First-principles data

According to DD-RSH-CAM, Au2GeS3 [Cmc21] has a theoretical smallest direct gap of 2.817 eV. In the lab, SrTa2O6 (orthorhombic, Pnma) shows a band gap of 4.4 eV. At the HISS level, monoclinic SrTa$_{2}$O$_{6}$ [C2/m, No. 12] shows a theoretical smallest direct gap of 6.619 eV. At the HSE06 level, trigonal CsPbO$_{6}$I [P312, No. 149] shows a theoretical smallest direct gap of 3.267 eV. According to LMBJ, tetragonal Rb$_{2}$AuH$_{5}$ [I4mm, No. 107] (+3.6% biaxial strain in the (001) plane, other dimensions held) has a theoretical smallest direct gap of 2.876 eV. At the PBEsol level, orthorhombic Cd$_{2}$SnO$_{4}$ (+2.4% shear strain between [001] and [010]) shows a theoretical smallest direct gap of 0.518 eV. In experiments on Al0.75Ga0.25N (alloy, wurtzite, P63mc), the band gap is 5.25 eV (film, 300 K, deep-UV photoluminescence). At the MN15-L level, rhombohedral GaAl$_{3}$N$_{4}$ [R$\bar{3}$m, No. 166] (+1.5% uniaxial strain along [1-100]) shows a theoretical smallest direct gap of 5.212 eV. At the TASK level, AgHg2GaSe4 [I-42m] shows a theoretical smallest direct gap of 0.481 eV. According to SCAN+rVV10, monoclinic N$_{2}$SeS$_{2}$O$_{2}$ [C2/c, No. 15] (at 1.5 GPa) has a theoretical smallest direct gap of 1.504 eV. At the HSE06 level, Li3PS4 [I-42m] (on the lattice of Li3PSe4) shows a theoretical smallest direct gap of 3.938 eV. At the HSE06 level, thortveitite-type Sc$_{2}$Ge$_{2}$O$_{7}$ (-1.5% biaxial strain in the (100) plane) shows a theoretical smallest direct gap of 6.365 eV. Experiment gives unstrained CdSe (zincblende, F-43m) a band gap of 1.7 eV (300 K). At the B3PW91 level, zinc-blende CdSe [F$\bar{4}$3m, No. 216] (-3% biaxial strain in the (110) plane) shows a theoretical smallest direct gap of 1.721 eV, an energy relative to the unstrained cell of 13.51 meV/atom and a mean in-plane stress, positive in tension of -2.331 GPa. At the LDA level, GeH3Cl [Cmc21] (at 6 GPa) shows a theoretical smallest direct gap of 4.067 eV.